When ZrHfO4 (P-4m2) is calculated with PBE, the ρ is 8.104 g cm⁻³, the nearest-neighbor distance averaged over all atoms is 2.069 Å, the length of lattice vector a is 3.605 Å, the length of lattice vector c is 5.262 Å and the ⟨dNN⟩ (Hf site, 4-fold coordination) is 2.065 Å.
We ran PET-MAD-S 1.6 (machine-learned potential) on C (Fd-3m) (+2.4% biaxial strain in the (001) plane) (remark: without LO-TO splitting) and found that its highest optical phonon frequency at Γ is 1245 cm-1. In the lab, unstrained C (diamond, Fd-3m) shows a highest zone-centre phonon of 1332 cm⁻¹ (single crystal, Raman).
We ran PBE on IrNa4O4 (I4/m) (-2.4% uniaxial strain along [110]) and found that its volume per atom is 14 Å^3/atom.
When CuCl2 (Pnnm) (-2% biaxial strain in the (010) plane) is calculated with rev-vdW-DF2, the DOS within ~0.2 eV of EF is 0.451 states/eV per atom, the spin polarization P close to the Fermi level is -9.23 %, the highest spin moment of any atom is 0.417 μB, the strain energy per atom is 4.030 meV/atom and the mean in-plane stress σ∥ (positive = tensile) is -1.223 GPa. In experiments on CuCl2 (C2/m), the ordered moment is 0.5 μB (for Cu, at 2 K, by neutron diffraction, on a powder).
When MgZnF4 (Cmmm) (+1.6% uniaxial strain along [010]) is calculated with LDA (remark: without LO-TO splitting), the highest optical phonon frequency at Γ is 527 cm-1.
When Ge2SbGaTe5 (P3m1) (+1.5% biaxial strain in the (0001) plane) is calculated with r2SCAN+rVV10 (remark: doubtful), the DOS within ~0.2 eV of EF is 0.195 states/eV per atom.
We ran r²SCAN on FeTiSc2O6 (Amm2) (remark: doubtful) and found that its hole effective mass (harmonic mean over directions) is 4.165 mₑ.
We ran PBE on CuInO2 (R3m) (+0.75% uniaxial strain along [11-20]) and found that its average transverse strain is -0.473 %.
We ran PBE on a 2D sheet of NbOS (+1.2% biaxial strain in its plane) (remark: doubtful) and found that its vacuum work function is 6.0 eV.
We ran rev-vdW-DF2 on SbBN2 (P-3m1) and found that its theoretical Eg is 1.5 eV.
When Pt6GeSi2 (P31m) is calculated with WC (remark: doubtful: the cell's symmetry or starting geometry may have kept it from a lower structure), the DOS within ~0.2 eV of EF is 0.182 states/eV per atom.
We ran vdW-DF2 on Ga2NiLi (Fm-3m) (remark: without LO-TO splitting) and found that its highest optical phonon frequency at Γ is 309 cm-1.
When InSb (P4/mmm) is calculated with SCAN, the volume per atom is 28 Å^3/atom. When InSb (F-43m) is measured, the volume is 34.12 Å³/atom (diffraction).
When Sb2Se3 (Pnma) (+1.5% uniaxial strain along [010]) is calculated with HSE06@PBE, the theoretical minimum direct band gap is 1.214 eV. Experimentally, unstrained Sb2Se3 (Pnma) has a smallest direct gap of 1.22 eV.
When Ag2InGaSe4 (I-4) is calculated with r²SCAN, the elastic tensor component C33 is 63.57 GPa, the elastic tensor component C44 is 19.89 GPa, the polycrystalline Poisson's ratio ν (Hill average) is 0.371, the vL (polycrystal) is 3.641 km/s, the shear sound speed (polycrystalline) is 1.651 km/s and the Debye temperature from elastic wave velocities is 186.0 K.
When VNbTaN3 (Pm) (+1.2% biaxial strain in the (100) plane) is calculated with r²SCAN, the DOS within ~0.4 eV of EF is 0.108 states/eV per atom, the strain energy per atom is 6.678 meV/atom and the mean in-plane stress σ∥ (positive = tensile) is 8.997 GPa.
When Cu2GaAlO4 (P-3m1) (+2% biaxial strain in the (0001) plane) is calculated with MACE-MPA-0 (machine-learned potential), the minimum optical phonon frequency ω_min at the Γ point (imaginary modes negative) is 57.82 cm-1.
We ran LDA on MgHg2SeTe2 (P3m1) (+0.75% shear strain between [0001] and [11-20]) and found that its theoretical Eg is 0.0 eV.
We ran PBE on TiZn2GeO6 (R3) and found that its hole effective mass (harmonic mean over directions) is 2.949 mₑ, its G_VRH is 82.67 GPa, its Hill Young's modulus EH is 214.0 GPa, its elastic tensor component C11 is 330.4 GPa and its elastic tensor component C12 is 147.4 GPa.
When ordered Cd0.5Zn0.5S0.5Se0.5 (P3m1) is calculated with optB88-vdW (remark: doubtful: it includes the strain energy of another functional's geometry), the formation energy is -0.7 eV/atom.
We ran PBE on cubic SnRb2I6 and found that its volume per atom is 46 Å^3/atom. As measured, it has a volume of 43.36 Å³/atom (diffraction).
When Ba2HgB2O6 (R-3m) is calculated with r²SCAN (remark: doubtful), the hole effective mass (harmonic mean over directions) is 1.366 mₑ.
When ordered RbCaAs0.5Sb0.5 (P4mm) (+0.5% biaxial strain in the (001) plane) is calculated with LDA, the strain energy per atom is 0.206 meV/atom and the mean in-plane stress σ∥ (positive = tensile) is 0.184 GPa.
We ran PBEsol on ordered Sc0.5Al0.5N (P3m1) (at 20 GPa) and found that its conduction-band effective mass is 0.47 mₑ.
We ran PBEsol on ordered Si0.5Ge0.5 (Cc) (-2% biaxial strain in the (010) plane) and found that its length of lattice vector a is 7.705 Å, its b is 15.89 Å, its length of lattice vector c is 6.669 Å, its ρ is 4.014 g cm⁻³, its nearest-neighbor distance averaged over all atoms is 2.358 Å and its distance from germanium to the closest atom in its first coordination shell is 2.367 Å.
When SnBaS3 (P6_3/mmc) is calculated with PET-OMat-S (machine-learned potential), the volume per atom is 27 Å^3/atom.
When HfTi3O8 (Cm) (-1.5% biaxial strain in the (100) plane, other dimensions held) is calculated with PBE, the mean in-plane stress σ∥ (positive = tensile) is -6.240 GPa.
When YBaCuFeO5 (P4mm) is calculated with PBEsol, the net spin moment is 0.5 Bohr magnetons per atom.
We ran rSCAN on Sn6Ge3Si (R3m) (+0.8% biaxial strain in the (0001) plane) and found that its DOS within ~0.2 eV of EF is 0.116 states/eV per atom.
When InYN2 (P4/mmm) is calculated with WC, the volume per atom is 14 Å^3/atom.
When polar orthorhombic ZrO2 (+1.2% uniaxial strain along [001]) is calculated with PBEsol, the longest O bond length in the first coordination shell is 2.256 Å and the average transverse strain is -0.281 %.
We ran PET-OMat-S (machine-learned potential) on In2TaSc (Cmmm) and found that its volume per atom is 21 Å^3/atom.